Within PET-OMAD-S (machine-learned potential), tetragonal CdZnTe2 in I4/mcm is found to have a formation energy of 0.05 eV/atom. Within HSE06@PBE, PbSi2C3 in P3m1 is found to have a theoretical smallest direct gap of 2.135 eV. Within r2SCAN meta-GGA, cubic Cr3Pb in Pm-3n (remark: doubtful) is found to have a bulk modulus of 200 GPa. Within TPSS, rhombohedral Na6CTe in R-3m is found to have a density of states within about 0.2 eV of the Fermi level of 0.386 states/eV per atom. Sr2NiP2O8 in C2/m was studied in PBE+U, where its theoretical gap between filled and empty bands at the mesh's k-points, which can be wider than the band gap (0 if under 0.1 eV) equals 2.73 eV. orthorhombic CaCu3Zn2 in Cmmm (-3% biaxial strain in (010), no Poisson relaxation) was studied in DFT (PBE), where its mean distance to the nearest neighbour equals 2.563 Å, its shortest distance from Cu to its first shell of neighbours equals 2.482 Å and its longest distance from Cu to its first shell of neighbours equals 2.568 Å. Within r2SCAN meta-GGA, trigonal FeCo2Si6 in P-3m1 is found to have a formation energy of -0.31 eV/atom. Within PET-MAD-S 1.6 (machine-learned potential), orthorhombic Ga2S2Se in Imm2 (-1.2% (100) biaxial strain) (remark: without LO-TO splitting) is found to have a highest zone-center phonon of 338 cm-1. trigonal WSeTe in P-3m1 (+1% (0001) biaxial strain) was studied in r2SCAN+D3(BJ), where its energy relative to the unstrained cell equals 2.660 meV/atom and its mean in-plane stress, positive in tension equals 1.884 GPa. Within DFT (PBE), tetragonal Ba2TiTaO6 in P4/mmm is found to have an elastic constant C13 of 90.75 GPa, an elastic constant C33 of 282.0 GPa, an elastic constant C44 of 98.53 GPa and a largest spin moment on one atom of 0.098 μB. Within r2SCAN meta-GGA, tetragonal Li2ZnSnS4 in I-42m (+0.75% strain applied along the [100] axis) is found to have an energy relative to the unstrained cell of 0.103 meV/atom and a uniaxial stress, positive in tension of 0.227 GPa. cubic Zn2GaSi in Fm-3m (under 12 GPa) was studied in DFT (PBE), where its lattice constant a equals 6.162 Å, its density equals 6.488 g/cm³, its mean distance to the nearest neighbour equals 2.668 Å, its shortest distance from Zn to its first shell of neighbours equals 2.668 Å, its longest distance from Zn to its first shell of neighbours equals 2.668 Å and its change in volume equals -12.82 %. Within PET-MAD-S 1.6 (machine-learned potential), orthorhombic HfSi3C2Ge2 in Cmm2 is found to have a shear modulus (Hill average) of 38.66 GPa, a Young's modulus (Hill average) of 104.3 GPa, a Poisson's ratio (Hill average) of 0.349, a longitudinal speed of sound in a polycrystal of 5.460 km/s, a transverse speed of sound in a polycrystal of 2.629 km/s and an elastic Debye temperature of 349.0 K. trigonal W3NbS5Se3 in P3m1 was studied in r2SCAN+D3(BJ), where its density of states within about 0.4 eV of the Fermi level equals 0.203 states/eV per atom. Within r2SCAN meta-GGA, orthorhombic W2MoSi6 in C222 (-1% (001) biaxial strain) is found to have a volume of 13.1 Å³/atom. WS2 in P63/mmc (at 2 GPa) was studied in HSE06 hybrid DFT, where its theoretical smallest direct gap equals 2.393 eV. In experiments on WS2 (P63/mmc), the smallest direct gap is 1.97 eV (roughly, as the A exciton's energy, at an unstated temperature, by spectroscopic ellipsometry, on exfoliated multilayer flakes). monoclinic MgBeTe4 in P21/c was studied in PET-OMAD-S (machine-learned potential), where its volume equals 25.2 Å³/atom. Mo2S3Se in Pmn21 (+3% biaxial strain in the (010) plane) was studied in HSE06@PBE, where its theoretical band gap equals 0.77 eV. Experimentally, Mo2S3Se (alloy, P63/mmc) has an optical gap of 1.79 eV (1 layer, photoluminescence). cubic Ti in Fm-3m (+1.5% (110) biaxial strain) was studied in DFT (PBEsol), where its density of states within about 0.2 eV of the Fermi level equals 1.674 states/eV per atom, its mean Fermi velocity equals 3.498 10⁵ m/s, its energy relative to the unstrained cell equals 3.309 meV/atom and its mean in-plane stress, positive in tension equals 2.713 GPa. rhombohedral NaYAsBr in R3m was studied in HSE06 hybrid DFT, where its theoretical band gap equals 2.72 eV. SnGeSe4 in I-4 (+0.75% biaxial strain in the (001) plane) was studied in HSE06@PBE, where its theoretical smallest direct gap equals 2.201 eV. orthorhombic MgZnO2 in Pmc21 (+0.8% strain applied along the [100] axis) was studied in DFT-LDA, where its volume equals 11.7 Å³/atom. Within DFT (PBEsol), monoclinic B5AlP4As2 in Cm is found to have a mean distance from the B site to its 4 nearest neighbours of 2.028 Å. Within PET-OMat-S (machine-learned potential), tetragonal CuCl2 in P4/mmm (remark: doubtful: it includes the strain energy of another functional's geometry) is found to have an energy relative to the R-3m structure of 117.5 meV/atom.